First-principles data

monoclinic Al3LaO6 in C2/c, no. 15
functional: PBEsol
enthalpy of formation: -3.11 eV per atom

rhombohedral NbTa5N3 in R3, no. 146
functional: HSE12s
electronic DOS in a window of about ±0.4 eV centered on the Fermi energy: 0.356 states/eV per atom

A15 niobium-germanium, Li_Ge center, 1 in 8
functional: AM05
remark: doubtful: it includes the strain energy of another functional's geometry
substitution energy E_sub: 3.15 eV

Al2NiIr2Ru3, film, in (110) orientation,, about 8 Å thick (on the ordered crystal's own axes), with Cu for the outermost Al
functional: PBEsol
average nearest-neighbor distance: 2.498 Å
thickness between the outermost atoms: 5.777 Å
distance from a substituted site to the nearest host atom in the film: 2.444 Å

tetragonal Ga4Mn2Y (101) in I4/mmm, no. 139, 4.0 Å film
functional: r²SCAN
magnetization M: 1.15 Bohr magnetons per atom

tetragonal AlRu2Ti (110) in P4/mmm, no. 123, 4.3 Å film
functional: LDA
electronic DOS in a window of about ±0.2 eV centered on the Fermi energy: 1.244 states/eV per atom

sphalerite zinc telluride
functional: LDA
theoretical largest E_g near the Fermi energy: 1.005 eV
theoretical occupied-unoccupied gap: 1.005 eV
expt.: band gap = 2.26 eV

monoclinic ordered PbSnS0.5Te0.75Se0.75 in P2/m, no. 10
functional: PET-MAD-S 1.6 (machine-learned potential)
G_Hill: 22.85 GPa
Young's modulus (Voigt–Reuss–Hill average): 58.62 GPa
highest zone-center phonon frequency of the computed cell: 202.2 1/cm
Hill-averaged Poisson ratio: 0.283
polycrystalline longitudinal sound velocity: 3.304 km s⁻¹
polycrystalline transverse sound velocity: 1.819 km s⁻¹

rhombohedral BaSb2B2O7 in R32, no. 155, Hf_Sb center, 1 in 8
functional: PBEsol
substitution energy E_sub: -2.62 eV

rhombohedral niobium gallium carbide in R3m, no. 160, neutral V_Nb center (site 1 of 2), 28-atom cell
functional: MS-PBEl
electronic DOS in a window of about ±0.4 eV centered on the Fermi energy: 0.354 states/eV per atom

trigonal PbSrTeO6 in P312, no. 149, neutral Te_i center, 27-atom cell
functional: GW (G0W0 from PBEsol)
theoretical largest E_g near the Fermi energy: 2.653 eV
theoretical occupied-unoccupied gap: 2.653 eV

In5AsSb4 in Imm2
functional: r2SCAN+rVV10
remark: doubtful: it includes the strain energy of another functional's geometry
enthalpy of formation: -0.22 eV per atom

tetragonal FeSrB in P4/nmm, no. 129, Na_Sr center, 1 in 8
functional: r²SCAN
electronic DOS in a window of about ±0.4 eV centered on the Fermi energy: 0.493 states/eV per atom
spin polarization near E_F: -32.17 %
net μ_spin per cell: 8.82 μ_B
maximum local spin moment: 1.102 μ_B

orthorhombic ordered VMoGe1.5Si2.5 in Amm2, no. 38, Mn_V center (next to 3 Ge and 7 Si), 1 in 6
functional: r²SCAN
substitution energy E_sub: 0.96 eV

Ta2RuN3 in P-62m
functional: HSE06
theoretical band gap: 0.00 eV

monoclinic TaLaBa2O6 in C2/m, no. 12, In_Ta center, 1 in 4
functional: optPBE-vdW
remark: doubtful: the moment doesn't fit the electron count, so bands are partly filled on this k-mesh
net μ_spin per cell: 1.846 μ_B
maximum local spin moment: 0.178 μ_B